DFT results

| compound | symmetry | system | observed | method | remark | result |
|---|---|---|---|---|---|---|
| CuSnS3 | R-3 | - | - | HLE17 | - | density of states within about 0.2 eV of the Fermi level 0.755 states/eV per atom |
| Cd5MgS2Te4 | #156 | - | - | PBEsol | - | lowest optical phonon at the zone centre (negative if imaginary) 19.05 cm⁻¹; mean lattice thermal conductivity at 300 K 2.780 W/(m K); lattice thermal conductivity across the c axis at 300 K 3.120 W/(m K); mean lattice thermal conductivity at 300 K with a single isotope of each element 2.812 W/(m K) |
| AgLaNi4 | #216 | - | - | PBEsol | doubtful | density 9.281 g/cm³; mean distance to the nearest neighbour 2.608 Å; lattice constant a 7.011 Å; mean distance from the La site to its 16 nearest neighbours 2.941 Å |
| AlCuRu | #164 | - | - | r²SCAN+SOC | - | density of states within about 0.2 eV of the Fermi level 0.566 states/eV per atom |
| Pd2SnZr | #194 | - | - | PET-OMAD-S (machine-learned potential) | - | lowest optical phonon at the zone centre (negative if imaginary) 66.41 cm⁻¹ |
| F7KY2 | #65 | - | - | r²SCAN+D3(BJ) | - | energy of formation -4.20 eV per atom |
| RuTa2Ti2 | #139 | - | - | HSE06 | - | lowest optical phonon at the zone centre (negative if imaginary) 98.34 cm⁻¹ |
| sodium zinc antimonide | #194 | - | - | PBEsol | - | energy of formation -0.27 eV per atom |
| ordered CsO4I0.5Br0.5 | #119 | biaxial ε∥ = +1.5%, (001) plane | - | PET-OMat-S+D3(BJ) (machine-learned potential) | - | volume 22.0 Å³ per atom |
| MgPb3S5Sn | #160 | -2.4% [0001] uniaxial strain | - | PET-OMAD-S (machine-learned potential) | - | energy relative to the unstrained cell 2.177 meV/atom; uniaxial stress, positive in tension -1.139 GPa |
| AlAsNTl | #160 | - | - | PET-OMat-S (machine-learned potential) | - | volume 19.4 Å³ per atom |
| MgNiO2 | #47 | -4.5% [001] uniaxial strain | - | HSE06 | - | calculated band gap 4.62 eV |
| zinc silicon nitride | #160 | - | - | PBEsol | - | bulk modulus 187 GPa |
| SnTaTi2 | #40 | - | - | r²SCAN+SOC | - | volume 18.1 Å³ per atom |
| carbon tetrachloride | #121 | - | - | SevenNet-l3i5+D3(BJ) (machine-learned potential) | - | lowest optical phonon at the zone centre (negative if imaginary) 45.28 cm⁻¹ |
| ordered In0.25Ga0.75P0.25As0.75 | #25 | - | - | LDA | - | calculated smallest direct gap 0.194 eV |
| CN4Ta2Ti3 | #187 | - | - | PBEsol | - | volume 10.1 Å³ per atom |
| VMoSi2Ge2 | Cm | - | - | PBEsol | - | energy of formation -0.37 eV per atom |
| BiInSn | #216 | - | - | PET-OMat-S (machine-learned potential) | - | bulk modulus 41 GPa |
| Br5Li3Tl2 | #12 | (001) biaxial strain, ε∥ = +1%, ε⊥ = 0 | - | PBEsol | - | lowest optical phonon at the zone centre (negative if imaginary) 28.25 cm⁻¹; mean electronic relative permittivity 4.093; long-wavelength refractive index (mean over directions) 2.023 |
| AgCuGe2Sr | #119 | - | - | r²SCAN+SOC | doubtful: it includes the strain energy of another functional's geometry | energy of formation -0.35 eV per atom |
| Ga2IrSc | #63 | [010] axis strained by +3%, remaining dimensions unchanged | - | PET-OMat-S (machine-learned potential) | without LO-TO splitting | top optical phonon 216 cm⁻¹ |
| lithium hexafluorosilicate | #162 | - | - | TM | - | volume 8.9 Å³ per atom |
| Al6CuIrTi | #99 | - | - | PET-OMat-S (machine-learned potential) | - | bulk modulus 97 GPa |
| ordered K0.5Na0.5ICl2 | #2 | - | - | LDA | doubtful: it includes the strain energy of another functional's geometry | energy of mixing from KICl2 and NaICl2 in the C2/c structure 2.014 meV/atom |
| PdTa2 | #140 | - | - | EAM (force field) | - | elastic constant C44 67.90 GPa; Poisson's ratio (Hill average) 0.377; longitudinal speed of sound in a polycrystal 4.593 km/s; transverse speed of sound in a polycrystal 2.043 km/s; elastic Debye temperature 262.1 K |
| AlSbSe3 | #160 | - | - | r²SCAN+D3(BJ) | - | lowest optical phonon at the zone centre (negative if imaginary) 54.61 cm⁻¹ |
| Bi2P6Sn3 | #160 | - | - | r2SCAN | - | density 6.405 g/cm³; mean distance to the nearest neighbour 2.685 Å; lattice constant a 3.963 Å; lattice constant c 54.90 Å; mean distance from the P site to its first shell of neighbours 2.738 Å |
| rock-salt strontium sulfide | #225 | - | volume 27.26 Å³/atom (diffraction) | WC | - | volume 26.9 Å³ per atom |
| Cu6S4Se4SnW | #44 | - | - | vdW-DF3-opt1 | - | energy of formation -0.37 eV per atom |
| Lu2O5Ti | #15 | - | - | PBEsol | - | volume 12.4 Å³ per atom |
| AgCdAlTe3 | Cm | - | - | PBEsol+SOC | - | calculated band gap 0.30 eV |